Simulation summary

| Formula | Space group | System | Functional | Remark | Result | experiment |
|---|---|---|---|---|---|---|
| Nb3Te5Se | Cm | - | vdW-DF3-opt2 | - | D(E) averaged from about 0.4 eV below to about 0.4 eV above EF 0.789 states/eV per atom | - |
| SrPdZnGa2 | I-4m2 | (100) surface, 4.4 Å film | r2SCAN | - | work function Φ 3.35 eV | - |
| Na2PSe3 | Cmce | - | r2SCAN | - | enthalpy of formation -0.86 eV atom⁻¹ | - |
| orthorhombic AgCNS | - | Ge_S, 1 in every 8 substituted | B3LYP | doubtful | calculated HOMO-LUMO gap 1.215 eV | - |
| P | Amm2 | Se substituting for P (site 4 of 4), 1 in 24 | r2SCAN+D3(BJ) | - | calculated HOMO-LUMO gap 0.000 eV | - |
| CaF2 | Fm-3m | Bi_Ca, 1 in every 8 substituted | LDA | - | net spin magnetic moment per cell 1 μ_B; largest on-site spin moment 0.309 μ_B | - |
| InAlMg5Ca | C2/c | - | rMS-RPBEl | - | cell volume per atom 24.5 Å³/atom | - |
| AgAlSTe | Cc | - | HSE06 | - | calculated band gap Eg 2.43 eV | - |
| AlIn7 | Fm-3m | V_In (q = 0) (next to 12 In), periodic cell with 32 atoms | r2SCAN | doubtful | D(E) averaged from about 0.4 eV below to about 0.4 eV above EF 0.526 states/eV per atom | - |
| Ag3PTe4 | Pmn21 | (110) surface, 11.3 Å film | r2SCAN | - | E_vac − E_CBM 4.28 eV | - |
| MgRb2Cl2Br2 | I4/mmm | - | HSEsol | - | calculated smallest valence-to-conduction band gap at the same k-point 5.517 eV | - |
| MoPAs | C2/m | V_As (q = 0), 36-atom supercell, elemental reference states | MACE-MPA-0 (machine-learned potential) | - | defect formation energy 1.81 eV | - |
| CrNi7 | P-6m2 | Pd substituting for Ni (site 3 of 3), 1 in 21 | HSE06 | - | D(E) averaged from about 0.4 eV below to about 0.4 eV above EF 0.336 states/eV per atom; spin polarization near the Fermi level -3.23 %; net spin magnetic moment per cell 29.56 μ_B; largest on-site spin moment 3.585 μ_B | - |
| AlTlCu2S4 | I-4 | - | PBEsol | - | cell volume per atom 19.8 Å³/atom | - |
| AlAu5(10-10) surface | P-62m | 8.6-Å-thick slab | r2SCAN | - | D(E) averaged from about 0.2 eV below to about 0.2 eV above EF 0.304 states/eV per atom | - |
| AlGa2B3N6 | P31m | - | PBEsol | - | incompressibility 248 GPa | - |
| Zn4NiZr5 | P4/mmm | - | r2SCAN | - | cell volume per atom 17.9 Å³/atom | - |
| Ag3AsO4 | P-1 | - | evGW@r2SCAN | - | calculated largest energy gap near the Fermi level 1.712 eV; calculated HOMO-LUMO gap 1.712 eV | Ag3AsO4 (P-43n): band gap = 1.55 eV (powder, diffuse reflectance) |
| BiInPt2Hf2 | I-42d | Bi_Pt (q = 0), 24-atom supercell, elemental reference states | SevenNet-l3i5+D3(BJ) (machine-learned potential) | - | defect formation energy 4.23 eV | - |
| Ni4Co8PdPt3 | P3m1 | - | PET-OMat-S (machine-learned potential) | - | elastic-constant Debye temperature TD 398.2 K | - |
| InZnHf2(1 1 0) surface | P4/mmm | 6.4-Å-thick slab | r2SCAN | - | work function Φ 3.89 eV | - |
| AgPt12Mg3 | P4/mmm | Li_Mg (site 1 of 2), 1 in every 6 substituted | r2SCAN+SOC | - | substitution energy 0.80 eV | - |
| L10 VIr | P4/mmm | Nb substituting for V, 1 in 16 | BEEF-vdW | - | substitution energy -0.01 eV | - |
| SnGaMg14 | Amm2 | V_Mg (q = 0) (site 7 of 7), periodic cell with 32 atoms | r2SCAN | - | D(E) averaged from about 0.4 eV below to about 0.4 eV above EF 0.358 states/eV per atom | - |
| VCs2Cl4Br2 | I4/mmm | Rb_Cs, 1 in every 8 substituted | r2SCAN | doubtful: the reference from which the result counts may be unsound | substitution energy -0.39 eV | - |
| LiO8 | P-1 | Na_Li, 1 in every 4 substituted | PET-OMat-S (machine-learned potential) | doubtful: it includes the strain energy of another functional's geometry | substitution energy 0.03 eV | - |
| NiLaSiN | P4/nmm | V_La (q = 0), periodic cell with 32 atoms | r2SCAN+rVV10 | - | D(E) averaged from about 0.4 eV below to about 0.4 eV above EF 0.420 states/eV per atom | - |
| Pt7Hf(1 0 0) surface | I4/mmm | 3.9-Å-thick slab | HSE06 | - | calculated band gap Eg 0.00 eV | - |
| VNiO4 | Imma | Sn_V, 1 in every 6 substituted | r2SCAN+rVV10 | - | net spin magnetic moment per cell 5 μ_B; largest on-site spin moment 0.888 μ_B | - |
| Ti2HfC(1 0 0) surface | Cmmm | 4.6-Å-thick slab | LDA | doubtful: it includes the strain energy of another functional's geometry | specific surface energy 2.10 J m-2 | - |
| Sn4Ni3 | R-3m | V_Ni (q = 0) (next to 2 Ni and 6 Sn), 28-atom host supercell, Sn-rich regime | PET-OMat-S (machine-learned potential) | - | defect formation energy 0.46 eV | - |
| MnAu6CdAg | Cm | - | PET-OMat-S (machine-learned potential) | - | incompressibility 113 GPa | - |